Calculated properties

Q: What does RPBE give for InGaAlP3 (space group P3m1)?
A: The calculated band gap is 1.04 eV.

Q: What does GW (G0W0@LDA) give for Mg$_2$SSe (space group P$\bar{4}$m2, No. 115) (+1% isotropic strain within the (001) plane)?
A: The calculated band gap is 4.09 eV.

Q: What does DFT-PBEsol give for O$_2$Ti-II?
A: The calculated band gap is 2.62 eV.
Experiment gives O2Ti (Pbcn) a band gap of 3.18 eV (powder, nanostructure, valence-loss EELS and UV-VIS diffuse reflectance).

Task: estimate the DFT-PBE result for WNbSe2Te2 (space group P3m1).
Answer: calculated band gap 0.00 eV

Q: What does DFT-PBE give for O$_6$ScSr$_2$Ta (space group Pmm2, No. 25) (uniaxial strain ε = +1.5% along [100])?
A: The calculated band gap is 1.42 eV.

Q: What does HSE06@PBE give for Mo2Se3Te (space group P-3m1)?
A: The calculated band gap is 0.83 eV.
In experiments on Mo2Se3Te (alloy, P63/mmc), the optical gap is 1.42 eV (1 layer, photoluminescence peak).

Q: What does DFT-r2SCAN give for Al$_7$Ni (space group I4/mmm, No. 139) (+3.6% isotropic strain within the (001) plane)?
A: The calculated band gap is 0.00 eV.

Task: estimate the DFT-PBEsol result for Ni$_5$SnZn$_4$ (space group P4/mmm, No. 123).
Answer: calculated band gap 0.00 eV

Q: What does DFT (LDA) give for a 2D sheet of Mo$_2$STe$_3$ (ε$_{biax}$ = +2.4% in plane)?
A: The calculated band gap is 0.93 eV.

Q: What does PBEsol+U give for S$_4$TiZr (space group P$\bar{3}$m1, No. 164) (strained +5.4% in shear between [0001] and [1$\bar{1}$00]) (remark: doubtful: so small a gap may close between the k-points)?
A: The calculated band gap is 0.09 eV.

Task: estimate the DFT (LDA) result for Mg$_3$SSe$_2$ (space group P$\bar{6}$m2, No. 187).
Answer: calculated band gap 1.64 eV

Task: estimate the WC result for O$_4$SiTi (space group P2$_1$, No. 4) (in the GeSiO$_4$ lattice).
Answer: calculated band gap 3.93 eV